* Na3Ba2CaP2Bi in Amm2: DFT (PBEsol) bulk modulus K 34 GPa
* Tl4LiF5 in No. 87: SevenNet-0+D3(BJ) (machine-learned potential) (remark: without LO-TO splitting) highest Γ-point phonon frequency 478 cm⁻¹
* Al3FeTiZr in No. 160: DFT (PBEsol) computed energy band gap 0.0 eV
* MoTa3Hf2C6 in No. 164: SevenNet-l3i5 (machine-learned potential) stiffness matrix element C44 186.8 GPa, VRH Poisson's ratio 0.290, speed of sound (longitudinal, polycrystalline) 6.353 km s⁻¹, vt (polycrystal) 3.453 km s⁻¹, θD from elastic constants 507.7 K
* In2Ni2Ge in No. 164: DFT (r2SCAN) ρ_calc 8.565 g/cm³, ⟨dNN⟩ 2.558 Å, a-axis length 4.164 Å, cell length c 5.418 Å, mean distance d_avg of the 8 nearest atoms from the In site 2.765 Å
* Sn2MgSe3 in No. 164: DFT (PBEsol) cell volume per atom 25 Å³ per atom
* CuAu5 in No. 189, lattice fixed to that of Au5Ag: HSEsol DOS within ~0.2 eV of EF 0.252 states/eV per atom
* ZrCu4S4 in No. 121, ε_biax = -1.6% in the (110) plane: DFT (r2SCAN) cell volume per atom 18 Å³ per atom
* SnTi2N in No. 194: MS-B86bl DOS within ~0.2 eV of EF 0.680 states/eV per atom
* Cs5RbAu2Br4 in C2: MACE-MPA-0 (machine-learned potential) vt (polycrystal) 1.049 km s⁻¹, θD from elastic constants 95.96 K
* OsYNaH6 in No. 216, at a pressure of 8 GPa: DFT (PBEsol) (remark: without LO-TO splitting) highest Γ-point phonon frequency 1985 cm⁻¹
* V2TiSi2C5 in No. 156, lattice fixed to that of TiNb2Si2C5: DFT (r2SCAN) computed energy band gap 0.0 eV
* L12 Fe3Pt in No. 221: vdW-DF-cx net magnetic moment μ 2.1 μB per atom; vs measured: saturation moment per atom 2.2 μB (Cu3Au (L1_2) type, ordered, extrapolated to 0 K, magnetization)
* CuCdSr2 in No. 160: vdW-DF-cx formation enthalpy -0.1 eV/atom
* GaPOS3 in P1, -1.2% uniaxial strain along [001]: vdW-DF energy relative to the unstrained structure 0.254 meV per atom, uniaxial tensile stress (negative in compression) -0.294 GPa
* OsOCl2 in No. 71: vdW-DF-cx lowest optical phonon frequency at Γ (imaginary shown as negative) 143.0 cm⁻¹
* TaNb2Si2 in P4/mbm: DFT (PBEsol) stiffness matrix element C33 316.4 GPa, stiffness matrix element C44 141.9 GPa, VRH Poisson's ratio 0.254, speed of sound (longitudinal, polycrystalline) 6.467 km s⁻¹, vt (polycrystal) 3.712 km s⁻¹, θD from elastic constants 492.0 K
* Cu3AsTe4 in No. 121, [100] axis strained by +2%, remaining dimensions unchanged: DFT (PBEsol) DOS within ~0.2 eV of EF 0.402 states/eV per atom, energy relative to the unstrained structure 2.595 meV per atom, uniaxial tensile stress (negative in compression) 1.552 GPa
* Pt4Nb in No. 87: DFT (PBEsol) DOS within ~0.4 eV of EF 0.994 states/eV per atom, maximum phonon frequency at Γ (simulation cell) 203.6 cm⁻¹
* AlZr2Si2 in No. 15: revTPSS DOS within ~0.2 eV of EF 0.461 states/eV per atom
* AlN in No. 160, ε_[0001] = +1.6%, uniaxial: MEAM (force field) cell volume per atom 10 Å³ per atom; vs measured: unstrained AlN (P63mc): volume 10.43 Å³/atom (diffraction)
* AgSrI2Br in No. 5: evGW0@r2SCAN computed energy band gap 4.6 eV
* ZnNiPtAg in No. 119, lattice fixed to that of MgPtNiZn: HSE12 DOS within ~0.2 eV of EF 0.224 states/eV per atom, degree of spin polarisation around EF -3.92 %, largest on-site spin moment 0.959 μB
* NiFeLa2O6 in No. 148: DFT (r2SCAN) DOS within ~0.2 eV of EF 0.102 states/eV per atom, degree of spin polarisation around EF 99.93 %, largest on-site spin moment 3.673 μB